DFT results

LDA predicts that the (001) surface plane of FeSSe in P213 (11.0 Å film) has an ionization potential of 5.11 eV.

HSE06 gives the (110) surface of LiSb3O4Cl2 in Amm2 (3.7 Å film) a calculated smallest direct gap of 3.997 eV.

When ZrFe6Ge6 (P6/mmm) is measured, the ordered moment is 1.96 μB (for Fe, 2 K, powder neutron diffraction). r2SCAN gives zirconium iron germanide (ZrFe6Ge6) in P6/mmm (remark: not the ground state) a density of states within about 0.4 eV of the Fermi level of 0.490 states/eV per atom, a spin polarisation near the Fermi level of -13.64 % and a largest spin moment on one atom of 2.351 μB.

HSE06 gives ordered Mn2IrRh2PtAl1.5Ga0.5 in Fmm2 a calculated band gap of 0.00 eV.

AM05 predicts that the point defect Sb(Hg) (site 3 of 3) in ordered Mg0.125Cd0.5Hg0.375S in P3m1 (1 in 9) (remark: doubtful: the moment doesn't fit the electron count, so bands are partly filled on this k-mesh) has a net spin moment of the cell of 0.556 μB and a largest spin moment on one atom of 0.288 μB.

r2SCAN+D3(BJ) gives the neutral point defect V(Ca) in CaN4P2 in Cc (28-atom cell) a calculated widest gap near the Fermi level of 4.047 eV and a calculated gap between filled and empty levels of 0.000 eV.

GLLB-SC predicts that C2CsN5 in C2/c has a calculated widest gap near the Fermi level of 6.526 eV and a calculated gap between filled and empty levels of 6.526 eV.

BEEF-vdW gives intermetallic Cu8In in I4/mmm (remark: doubtful: it includes the strain energy of another functional's geometry) a formation energy of 0.05 eV per atom.